Calculated properties

- beta-quartz SiO2, under uniaxial strain of -2.25% in the [0001] direction: DFT (LDA) computed band gap 5.89 eV [experiment: unstrained SiO2 (phase not stated): band gap = 9.0 eV (indirect)]
- Co2NiTiSi2 [No. 14], under +2.4% shear between [100] and [010]: DFT (LDA) density of states within about 0.4 eV of the Fermi level 0.756 states/eV per atom
- Cs2PdCl4 [P4/mmm]: PET-MAD-S 1.6 (machine-learned potential) volume 37.2 Å³/atom [experiment: volume = 36.76 Å³/atom (diffraction)]
- ordered Sn0.5Ge0.5O2 [No. 216]: DFT-PBE volume 25.4 Å³/atom
- Ni3Co3Fe2 [No. 115], -2.4% biaxial strain parallel to (001), zero out-of-plane strain: DFT-PBEsol magnetic moment 1.46 μB/atom
- zinc blende BSb: GW (G0W0@PBE) computed smallest direct gap 3.213 eV
- olivine-type SnMg2S4, +2.4% strain along [010], no Poisson relaxation: MACE-MPA-0 (machine-learned potential) energy relative to the unstrained cell 3.113 meV/atom, uniaxial stress, positive in tension 1.818 GPa
- Mn [No. 139]: DFT-r2SCAN density of states within about 0.4 eV of the Fermi level 1.002 states/eV per atom, largest spin moment on one atom 2.583 μB [experiment: Mn (I-43m): ordered moment = 0.6 μB (for Mn)]